{"formula": "HfSi4Ti3", "sg": "Pmmm, orthorhombic", "case": "-1% uniaxial strain parallel to [100]", "xc": "DFT (r2SCAN)", "lattice constant a [Å]": 3.659, "lattice constant b [Å]": 4.321, "lattice constant c [Å]": 7.658, "density [g/cm³]": 5.957, "mean distance to the nearest neighbour [Å]": 2.630, "shortest distance from Si to its first shell of neighbours [Å]": 2.601}
{"formula": "rhombohedral Cr2Se3", "case": "(0001) biaxial strain, ε = -1%", "expt.": "unstrained Cr2Se3 (M (monoclinic, I2/m), C2/m): density = 5.84 g/cm³ (X-ray density); unstrained Cr2Se3 (R-3): a = 6.25, c = 17.28 Å (diffraction)", "xc": "DFT-PBEsol", "lattice constant a [Å]": 6.176, "lattice constant c [Å]": 17.34, "density [g/cm³]": 5.928, "mean distance to the nearest neighbour [Å]": 2.474, "shortest distance from Se to its first shell of neighbours [Å]": 2.469, "longest distance from Se to its first shell of neighbours [Å]": 2.544}
{"formula": "C6H8N2O2", "sg": "P21/c, monoclinic", "case": "at 1.5 gigapascals", "expt.": "C6H8N2O2 (P21/c): a = 3.997, b = 8.918, c = 8.925 Å (single crystal, 173 K, single-crystal X-ray diffraction, on the paper's own axes)", "xc": "r²SCAN+D3(BJ)", "lattice constant a [Å]": 3.771, "lattice constant b [Å]": 8.723, "lattice constant c [Å]": 8.669, "density [g/cm³]": 1.661, "mean distance to the nearest neighbour [Å]": 1.161, "shortest distance from C to its first shell of neighbours [Å]": 1.082}
{"formula": "CuWO3F2", "sg": "P21/m", "case": "at 16 GPa", "expt.": "CuWO3F2 (P21/m): a = 5.223, b = 9.599, c = 3.67 Å (cell quoted from ICSD 60759, on the paper's own axes)", "xc": "DFT (r2SCAN)", "lattice constant a [Å]": 3.617, "lattice constant b [Å]": 9.059, "lattice constant c [Å]": 5.021, "density [g/cm³]": 7.139, "mean distance to the nearest neighbour [Å]": 1.836, "shortest distance from O to its first shell of neighbours [Å]": 1.751}
{"formula": "B2Mo2Ta", "sg": "P4/mbm, tetragonal", "case": "(001) biaxial strain, ε = +2.4%", "xc": "DFT (r2SCAN)", "lattice constant a [Å]": 6.237, "lattice constant c [Å]": 3.128, "density [g/cm³]": 10.77, "mean distance to the nearest neighbour [Å]": 2.244, "shortest distance from Mo to its first shell of neighbours [Å]": 2.394, "longest distance from Mo to its first shell of neighbours [Å]": 2.465}
{"formula": "CdCo3F12Rb4", "sg": "P1, triclinic", "xc": "PBE+U", "lattice constant a [Å]": 6.150, "lattice constant b [Å]": 6.160, "lattice constant c [Å]": 10.72}
{"formula": "WS2", "sg": "P-6m2", "case": "+0.75% biaxial strain in the (0001) plane", "expt.": "unstrained WS2 (phase not stated): density = 7.5 g/cm³ (hexagonal)", "xc": "HSE06+D3", "lattice constant a [Å]": 3.167, "lattice constant c [Å]": 19.33, "density [g/cm³]": 7.357, "mean distance to the nearest neighbour [Å]": 2.396, "shortest distance from W to its first shell of neighbours [Å]": 2.396, "longest distance from W to its first shell of neighbours [Å]": 2.396}
{"formula": "CuLa2N3", "sg": "Immm, orthorhombic", "case": "(100) biaxial strain, ε = +1.2%", "xc": "DFT (r2SCAN)", "lattice constant a [Å]": 3.613, "lattice constant b [Å]": 3.972, "lattice constant c [Å]": 12.76, "density [g/cm³]": 6.955, "mean distance to the nearest neighbour [Å]": 2.165, "shortest distance from Cu to its first shell of neighbours [Å]": 1.986}
{"formula": "AlAs5B2Ga2", "sg": "Imm2, orthorhombic", "xc": "DFT (r2SCAN)", "lattice constant a [Å]": 3.740, "lattice constant b [Å]": 19.09, "lattice constant c [Å]": 5.279, "density [g/cm³]": 4.958, "mean distance to the nearest neighbour [Å]": 2.214}
{"formula": "BCdCl2O3RbZn", "sg": "R3, rhombohedral", "case": "at 0.5 gigapascals", "xc": "hybrid DFT (HSE06)", "lattice constant a [Å]": 5.113, "lattice constant c [Å]": 28.03, "density [g/cm³]": 3.085, "mean distance to the nearest neighbour [Å]": 1.960, "mean distance from the Rb site to its 6 nearest neighbours [Å]": 3.306}
{"formula": "C5H4N2O2", "sg": "P21/m, monoclinic", "case": "at 4 gigapascals", "expt.": "C5H4N2O2 (P21/m): a = 6.008, b = 6.352, c = 7.483 Å (single crystal, 293 K, single-crystal X-ray diffraction, on the paper's own axes)", "xc": "r²SCAN+D3(BJ)", "lattice constant a [Å]": 5.634, "lattice constant b [Å]": 5.510, "lattice constant c [Å]": 7.311, "density [g/cm³]": 1.942, "mean distance to the nearest neighbour [Å]": 1.156, "shortest distance from C to its first shell of neighbours [Å]": 1.072}
{"formula": "Pt2Ni3Pb4", "sg": "P3m1", "case": "-0.75% biaxial strain in the (0001) plane", "xc": "DFT (r2SCAN)", "lattice constant a [Å]": 4.292, "lattice constant c [Å]": 10.62, "density [g/cm³]": 13.68, "mean distance to the nearest neighbour [Å]": 2.638, "shortest distance from Pb to its first shell of neighbours [Å]": 2.485, "longest distance from Pb to its first shell of neighbours [Å]": 2.914}
{"formula": "AlGa3In2Zn2", "sg": "Immm, orthorhombic", "xc": "DFT (r2SCAN)", "remark": "doubtful: the k-mesh, or the interpolation on it, may be too coarse", "lattice constant a [Å]": 4.178, "lattice constant b [Å]": 4.205, "lattice constant c [Å]": 17.11}
{"formula": "C6Ta3Ti2W", "sg": "P-3m1, trigonal", "xc": "DFT (r2SCAN)", "lattice constant a [Å]": 3.117, "lattice constant c [Å]": 15.23, "density [g/cm³]": 11.59, "mean distance to the nearest neighbour [Å]": 2.194, "shortest distance from Ti to its first shell of neighbours [Å]": 2.189, "longest distance from Ti to its first shell of neighbours [Å]": 2.200}
{"formula": "S5Sn6", "sg": "C2/m, monoclinic", "xc": "DFT (r2SCAN)", "lattice constant a [Å]": 7.063, "lattice constant b [Å]": 12.85, "lattice constant c [Å]": 6.586, "density [g/cm³]": 5.243, "mean distance to the nearest neighbour [Å]": 2.663, "β of the conventional cell [°]": 112.4}
{"formula": "AlCoFe2Sc2", "sg": "C2/m, monoclinic", "case": "(100) biaxial strain, ε = -1%", "xc": "DFT-PBEsol", "lattice constant a [Å]": 8.601, "lattice constant b [Å]": 4.868, "lattice constant c [Å]": 4.852, "density [g/cm³]": 5.677, "mean distance to the nearest neighbour [Å]": 2.560, "shortest distance from Co to its first shell of neighbours [Å]": 2.426}
{"formula": "OTi6", "sg": "P-31m, trigonal", "case": "+2% uniaxial strain parallel to [0001]", "expt.": "unstrained OTi6 (P-31m): a = 5.13, c = 4.74 Å (diffraction)", "xc": "DFT (r2SCAN)", "lattice constant a [Å]": 5.081, "lattice constant c [Å]": 4.822, "density [g/cm³]": 4.670, "mean distance to the nearest neighbour [Å]": 2.097, "shortest distance from Ti to its first shell of neighbours [Å]": 2.097, "longest distance from Ti to its first shell of neighbours [Å]": 2.097}
{"formula": "O8Ta3", "sg": "Pmma, orthorhombic", "case": "+0.75% uniaxial strain parallel to [010]", "expt.": "O8Ta3 (Pmma): a = 16.702, b = 3.84, c = 8.929 Å (diffraction, on the paper's own axes)", "xc": "DFT (r2SCAN)", "lattice constant a [Å]": 16.84, "lattice constant b [Å]": 3.913, "lattice constant c [Å]": 9.026, "density [g/cm³]": 7.494, "mean distance to the nearest neighbour [Å]": 1.953, "shortest distance from O to its first shell of neighbours [Å]": 1.894}
{"formula": "AgBa2O6Sb", "sg": "I4/m, tetragonal", "case": "-1.2% uniaxial strain parallel to [001]", "xc": "hybrid DFT (HSE06)", "lattice constant a [Å]": 5.602, "lattice constant c [Å]": 9.193, "density [g/cm³]": 6.910, "mean distance to the nearest neighbour [Å]": 2.139, "shortest distance from Ag to its first shell of neighbours [Å]": 2.006, "longest distance from Ag to its first shell of neighbours [Å]": 2.006}
{"formula": "C3Si2", "sg": "C2/m, monoclinic", "xc": "DFT (r2SCAN)", "lattice constant a [Å]": 15.69, "lattice constant b [Å]": 3.016, "lattice constant c [Å]": 4.380, "density [g/cm³]": 3.075, "mean distance to the nearest neighbour [Å]": 1.728, "β of the conventional cell [°]": 106.1}
{"formula": "CaFeSi2", "sg": "Cmcm, orthorhombic", "case": "at 10 gigapascals", "xc": "DFT-PBEsol", "lattice constant a [Å]": 3.930, "lattice constant b [Å]": 16.44, "lattice constant c [Å]": 3.760, "density [g/cm³]": 4.157, "mean distance to the nearest neighbour [Å]": 2.403, "shortest distance from Fe to its first shell of neighbours [Å]": 2.219}
{"formula": "LaAuCuGa2", "sg": "P4/nmm", "xc": "DFT (r2SCAN)", "lattice constant a [Å]": 4.355, "lattice constant c [Å]": 10.25, "density [g/cm³]": 9.206, "mean distance to the nearest neighbour [Å]": 2.649, "shortest distance from Cu to its first shell of neighbours [Å]": 2.412, "longest distance from Cu to its first shell of neighbours [Å]": 2.499}
{"formula": "Fe9Hf2Sc", "sg": "R-3m, rhombohedral", "xc": "DFT-PBEsol", "lattice constant a [Å]": 4.792, "lattice constant c [Å]": 23.35, "density [g/cm³]": 9.704, "mean distance to the nearest neighbour [Å]": 2.469, "shortest distance from Hf to its first shell of neighbours [Å]": 2.747, "longest distance from Hf to its first shell of neighbours [Å]": 3.298}
{"formula": "Heusler Co2SnTi", "sg": "Fm-3m, cubic", "expt.": "a = 6.073 Å (298 K), density = 8.49 g/cm³ (AlCu2Mn type, X-ray density)", "xc": "DFT-PBEsol", "lattice constant a [Å]": 6.004, "density [g/cm³]": 8.731, "mean distance to the nearest neighbour [Å]": 2.600, "shortest distance from Ti to its first shell of neighbours [Å]": 2.600, "longest distance from Ti to its first shell of neighbours [Å]": 2.600}
{"formula": "CrPTe3", "sg": "C2/m", "case": "-1% biaxial strain in the (001) plane", "xc": "rev-vdW-DF2", "lattice constant a [Å]": 6.794, "lattice constant b [Å]": 11.61, "lattice constant c [Å]": 7.135, "density [g/cm³]": 5.798, "mean distance to the nearest neighbour [Å]": 2.561, "shortest distance from Cr to its first shell of neighbours [Å]": 2.706}
{"formula": "MnFeCo3Ni3", "sg": "P4mm", "xc": "DFT-PBEsol", "lattice constant a [Å]": 3.485, "lattice constant c [Å]": 6.957, "density [g/cm³]": 9.112, "mean distance to the nearest neighbour [Å]": 2.447, "shortest distance from Mn to its first shell of neighbours [Å]": 2.460, "longest distance from Mn to its first shell of neighbours [Å]": 2.478}
{"formula": "Cd6O8Ti", "sg": "Fm-3m, cubic", "case": "at 2 gigapascals", "xc": "hybrid DFT (HSE06)", "lattice constant a [Å]": 9.285, "density [g/cm³]": 7.055, "mean distance to the nearest neighbour [Å]": 2.164, "shortest distance from Cd to its first shell of neighbours [Å]": 2.321, "longest distance from Cd to its first shell of neighbours [Å]": 2.346, "change in volume [%]": -1.427}
{"formula": "CuInO6Sn2", "sg": "R3, rhombohedral", "case": "-1% uniaxial strain parallel to [11-20]", "xc": "DFT (r2SCAN)", "lattice constant a [Å]": 5.409, "lattice constant c [Å]": 14.78, "density [g/cm³]": 6.857, "mean distance to the nearest neighbour [Å]": 2.042, "shortest distance from In to its first shell of neighbours [Å]": 2.133, "longest distance from In to its first shell of neighbours [Å]": 2.285}
{"formula": "Mo2V7", "sg": "C2/m, monoclinic", "case": "(100) biaxial strain, ε = +2.25%", "xc": "DFT (r2SCAN)", "lattice constant a [Å]": 9.356, "lattice constant b [Å]": 3.097, "lattice constant c [Å]": 9.276, "density [g/cm³]": 7.168, "mean distance to the nearest neighbour [Å]": 2.608, "shortest distance from Mo to its first shell of neighbours [Å]": 2.595}
{"formula": "Al5AsN3P", "sg": "Imm2, orthorhombic", "xc": "hybrid DFT (HSE06)", "lattice constant a [Å]": 3.471, "lattice constant b [Å]": 3.471, "lattice constant c [Å]": 23.23, "density [g/cm³]": 3.356, "mean distance to the nearest neighbour [Å]": 2.063}
{"formula": "C14H12Cl6Si2", "sg": "P-1, triclinic", "case": "(001) biaxial strain, ε = +1%", "xc": "HSE06+D3", "lattice constant a [Å]": 6.504, "lattice constant b [Å]": 8.708, "lattice constant c [Å]": 9.461, "density [g/cm³]": 1.589, "mean distance to the nearest neighbour [Å]": 1.318, "shortest distance from C to its first shell of neighbours [Å]": 1.082}
{"formula": "BP", "sg": "P63/mmc, hexagonal", "case": "(0001) biaxial strain, ε = +1.5%", "expt.": "unstrained BP (zincblende, F-43m): density = 2.94 g/cm³", "xc": "r²SCAN+rVV10", "lattice constant a [Å]": 3.247, "lattice constant c [Å]": 7.903, "density [g/cm³]": 1.923, "mean distance to the nearest neighbour [Å]": 1.875, "shortest distance from P to its first shell of neighbours [Å]": 1.875, "longest distance from P to its first shell of neighbours [Å]": 1.875}